Calculated properties

Q: What does r2SCAN+rVV10 give for Zr2VS4Se2 [P3m1] (6 GPa)?
A: The electronic density of states near the Fermi level (within about 0.2 eV) is 0.277 states/eV per atom, the DOS spin polarization near EF is 2.24 % and the maximum site-projected spin moment is 1.128 μ_B.

Task: estimate the HSE06 result for InTe2 [P-3m1] (+0.5% biaxial strain in the (10-10) plane).
Answer: computed energy band gap 0.0 eV

Experimentally, C4H10NO5Re (Pca21) has a = 12.44, b = 5.748, c = 11.042 Å (100 K, diffraction, on the paper's own axes).
Q: What does r2SCAN+D3(BJ) give for C4H10NO5Re [Pca21] (0.5 GPa)?
A: The cell parameter a is 12.22 Å, the b-axis lattice constant is 5.602 Å, the lattice parameter c is 10.91 Å, the ρ is 3.006 g/cc, the ⟨dNN⟩ is 1.248 Å and the smallest first-neighbour distance of hydrogen is 1.030 Å.

Task: estimate the PBEsol result for TaW6Mo [P4/mmm].
Answer: elastic tensor component C33 523.5 GPa, elastic tensor component C44 136.6 GPa, Poisson's ratio (Voigt–Reuss–Hill average) 0.295, longitudinal sound velocity vl (polycrystalline) 5.252 km/s, aggregate shear-wave velocity VS 2.832 km/s and θD from the mean sound velocity 374.7 K

Task: estimate the PBEsol+DMFT result for CrFe2Ru [I-4m2].
Answer: computed energy band gap 0.0 eV

Q: What does r2SCAN give for Pb2CoWO6 [Fm-3m]?
A: The total magnetic moment per atom is 0.3 μ_B/atom.

Task: estimate the HSE06 result for Ni4Cu5Ru3 [P3m1].
Answer: average volume per atom 12 A^3/atom

Task: estimate the MACE-MPA-0 (machine-learned potential) result for TiCr2AlC2 [P63/mmc].
Answer: lowest Γ-point phonon frequency excluding acoustic modes (imaginary reported as negative) 80.28 cm-1

Task: estimate the optB86b-vdW result for Rh7Sn3 [C2/m] (9 GPa).
Answer: electronic density of states near the Fermi level (within about 0.2 eV) 0.611 states/eV per atom

Task: estimate the HSE06 result for SrMn2Te3 [P-3m1] (remark: not the ground state).
Answer: E_f -1.0 eV atom⁻¹

Task: estimate the HSE06 result for Mg2RuH6 [Fm-3m] (3 GPa).
Answer: electron effective mass 0.69 m_e

Q: What does MACE-MPA-0 (machine-learned potential) give for In4Ga3AlAs8 [P-4m2] (+3% [110] uniaxial strain, lateral dimensions fixed)?
A: The ΔE vs. the undeformed cell is 5.523 meV atom⁻¹ and the axial stress under uniaxial loading (tensile positive) is 2.189 GPa.

Q: What does PET-OMat-S (machine-learned potential) give for BaSrRhGe [R3m] (-1% biaxial strain in the (0001) plane)?
A: The ΔE vs. the undeformed cell is 1.615 meV atom⁻¹ and the average in-plane stress (tensile positive) is -0.705 GPa.

Task: estimate the HISS result for 3R-Ta2CS2 (biaxially strained by +3% in the (0001) plane, cell otherwise fixed).
Answer: computed energy band gap 0.0 eV

Task: estimate the LDA result for YBrClI [P-1].
Answer: electron effective mass 1.34 m_e

Q: What does PBEsol give for Ni6Se [R-3m]?
A: The E_f is 0.0 eV atom⁻¹.

Experiment gives FeGe (cubic B20, P213) a saturation moment per atom of 0.5 μB.
Task: estimate the r2SCAN result for hexagonal FeGe.
Answer: total magnetic moment per atom 1.1 μ_B/atom

Q: What does PBEsol give for TaCo5Al4 [P4/mmm] (at 3 GPa)?
A: The average volume per atom is 12 A^3/atom.

Q: What does r2SCAN give for Y2Pt4PbGa [P-3m1]?
A: The electronic density of states near the Fermi level (within about 0.2 eV) is 0.533 states/eV per atom.

Q: What does PBEsol give for Ga8N7Sb [I-42m]?
A: The average volume per atom is 13 A^3/atom.

Task: estimate the OFR2 result for VPt2S6 [P-3m1].
Answer: total magnetic moment per atom 0.1 μ_B/atom

Task: estimate the PBEsol result for kyanite (Al2SiO5) (+3% [010] uniaxial strain, lateral dimensions fixed) (remark: doubtful: two programs disagree under PBEsol).
Answer: ΔE vs. the undeformed cell 8.323 meV atom⁻¹

Q: What does PBEsol give for Zr3TiSe8 [Immm]?
A: The total energy with respect to the Cmmm-ordered phase is 1.131 meV atom⁻¹.

Task: estimate the LAK result for CsVAs2O7 [C2].
Answer: maximum site-projected spin moment 1.859 μ_B